| Compound | Space group | Case | experiment | Theory | Remark | Calculated electronic band gap [eV] |
|---|---|---|---|---|---|---|
| orthorhombic TiCu₃ | Pmmn | under uniaxial strain of -3% in the [010] direction | - | r2SCAN | - | 0.0 |
| tetragonal CdZn₃O₄ | P4̄m2 | - | CdZn3O4 (alloy, P63mc): band gap 2.46 eV (film, near-band-edge luminescence) | HSE06 | - | 1.8 |
| trigonal In₄NAs₂P | P3m1 | - | - | r2SCAN+SOC | - | 0.0 |
| trigonal SrMg₂S₃ | P3̄m1 | - | - | optB88-vdW | - | 2.7 |
| tetragonal Ag₄CuGaAs | P4/mmm | constrained to the Pd₄CuGaAs lattice | - | r2SCAN+SOC | - | 0.0 |
| BaCdOPo | P63mc | +0.75% biaxial strain in the (10-10) plane | - | DD-RSH-CAM | doubtful: the k-mesh, or the interpolation on it, may be too coarse | 1.5 |
| InS | Pnnm | - | band gap 2.07 eV (orthorhombic, 4.2 K) | r2SCAN+rVV10 | - | 1.4 |
| tetragonal WRh₄ | I4/m | constrained to the CrRh₄ lattice | - | LDA | - | 0.0 |
| HfZr2TiO8 | I-42m | - | - | PBEsol+DMFT | - | 4.9 |
| Mo3Rh | Pm-3n | on the lattice of Nb3Rh | - | HSE03+SOC | - | 0.0 |
| orthorhombic GaSb₄P₂As₃ | Imm2 | - | - | HSE06 | - | 0.0 |
| tetragonal Y₃Ru₂Ni | P4/mmm | -1% (110) biaxial strain | - | LDA | - | 0.0 |
| monoclinic Mg₂Zn₂CdS₅ | Cm | - | - | MGGAC | - | 3.3 |
| hexagonal Na₃Ca₃AsSb₂ | P6̄2m | - | - | HSE06 | - | 1.7 |
| tetragonal K₂BaTa₂O₇ | I4/mmm | - | - | SCAN+rVV10 | - | 2.5 |
| monoclinic K₂H₂S | C2/c | - | - | B1WC | - | 4.9 |
| monoclinic La₄Al₄SeS | C2/m | - | - | HISS+SOC | - | 0.0 |
| tetragonal Al₂CS | I4̄2d | - | - | WC | - | 1.6 |
| orthorhombic LaAuSe₂ | Pnnm | - | - | r2SCAN+SOC | - | 1.7 |
| Mg3ZnO4 | Pmmm | - | - | PBEsol | - | 2.9 |
| rhombohedral NiCu₂In₄ | R3̄m | +2% (0001) biaxial strain | - | PBEsol | - | 0.0 |
| GeSi5C6 | P3m1 | - | - | HSE06 | - | 2.6 |
| monoclinic Mg₃ZnSe₃Te | Cm | - | - | DD-PBE0 | - | 2.8 |
| monoclinic PTeSe | C2/m | - | - | rSCAN | - | 0.0 |
| seifertite (SiO₂) | - | - | SiO2 (phase not stated): band gap 9.0 eV (300 K) | HSE06 | - | 7.9 |
| 2H-MoTe₂ | - | - | band gap 0.88 eV (2H, 300 K, infrared measurement at ambient conditions) | LDA | - | 0.7 |
| D023 Pd₃In | - | under uniaxial strain of -1% in the [001] direction | - | HSE06 | - | 0.0 |
| WMo3Se8 | P-6m2 | - | - | r2SCAN+D3(BJ) | - | 1.0 |
| trigonal Ge₃C | P3m1 | -0.8% (101̄0) biaxial strain | - | HSE06 | - | 0.0 |
| cubic SnO | P2₁3 | - | SnO (P4/nmm): band gap 0.7 eV | vdW-DF3-opt2 | - | 2.1 |
| hexagonal MoNiAl | P6̄m2 | - | - | PBEsol | - | 0.0 |
| MgCuSn | F-43m | - | - | r2SCAN+SOC | - | 0.0 |